Within r2SCAN+rVV10 with HSE06 band edges, orthorhombic FeAl$_{6}$(100) on a rhombohedral MoS$_{2}$(0001) substrate, coincidence cell 2 (remark: this method failed a lab check: a barrier's change between two metals on one substrate) is found to have an electron barrier of 0.353 eV and a hole barrier of 1.06 eV.
Within r2SCAN+rVV10, rubidium fluorosulfite (P2$_{1}$/m) is found to have a volume of 18.4 Å³/atom. In experiments on it, the volume is 19.16 Å³/atom (diffraction).